TiInCl6 (R-3) was studied in PBEsol+SOC, where its near-Fermi-level density of states (DOS, window half-width ≈ 0.2 eV) equals 0.343 states/eV per atom.

Within r2SCAN meta-GGA, NiAs-type NbS (at 7.5 gigapascals) is found to have a cell volume per atom of 15.0 Å3/atom. In experiments on NbS (P63/mmc) at ambient pressure, the volume is 15.42 Å³/atom (diffraction).

Within PBEsol+SOC, L12 PtNi3 (Pm-3m) (+2% biaxial strain in the (111) plane, other dimensions held) is found to have a net spin moment of 0.57 μB/atom. As measured, unstrained PtNi3 (Cu3Au type (L1_2), ordered, Pm-3m) has a saturation moment per atom of 0.38 μB (annealed, ordered; extrapolated to 0 K).

Within r2SCAN meta-GGA, Ta3MoC4 (I4/mmm) is found to have a formation energy from the elements of -0.53 eV per atom.